CuCrO(AsO4) (C2/c, No. 15) by a test of r2SCAN+U's magnetic order (no splitting calculated) → HSE06 mean altermagnetic band splitting 0.000 eV
GdY3Au4 (Im-3m, No. 229) by r2SCAN → cell volume per atom 23 Å³ per atom
cubic Pb2LuTaO6 by r2SCAN → clamped-ion permittivity ε∞ computed with the r2SCAN functional 6.09
ZrTiAl (P63/mmc) by PBEsol → density ρ 5.09 g/cm^3, electronic DOS g(EF) 0.99 per eV per atom
KNaEuNbO5 (P4/nmm, No. 129) by the Hubbard-I limit (on PBEsol, with multiplets scaled to measurement) → valence-band-to-4f charge-transfer energy 3.0 eV, rare-earth valence (Hubbard-I) 3
delafossite CuAlO2 (R-3m, No. 166) by r2SCAN+U → formation energy from the elements -2.4 eV per atom
Li2Ir (P-3m1) by r2SCAN → density ρ 7.88 g/cm^3, E_coh 3.58 eV per atom, electronic DOS g(EF) 0.54 per eV per atom
Zr2RhCu (Fm-3m, No. 225) by r2SCAN → formation energy from the elements -0.4 eV per atom
Ti3O4F4 (C2, No. 5) by r2SCAN+rVV10 → magnetization M 0.0 Bohr magnetons per atom
NaHSO4·H2O (Cc) by r2SCAN → density ρ 2.15 g/cm^3, energy relative to competing phases -1 meV atom⁻¹, E_coh 3.97 eV per atom; vs experiment: density 2100 kg/m³ (298 K)
Ac2MgO4 (I4/mmm, No. 139) by r2SCAN → magnetization M 0.0 Bohr magnetons per atom
RbAg4Br5 (F-43m) by HSEsol → computed direct band gap 2.18 eV, density ρ 4.60 g/cm^3, energy relative to competing phases 120 meV atom⁻¹
MgNiZnSn (F-43m, No. 216) by r2SCAN → formation energy from the elements 0.0 eV per atom
AgBeAsO4 (R-3m) by r2SCAN+rVV10 → formation energy from the elements -1.6 eV per atom
vacancy-ordered double perovskite Cs2TeBr6 (Fm-3m, No. 225) by r2SCAN+rVV10 → density ρ 4.52 g/cm^3, energy relative to competing phases -115 meV atom⁻¹, E_coh 2.69 eV per atom
SrPd2Cd (Pnma, No. 62) by r2SCAN → formation energy from the elements -0.5 eV per atom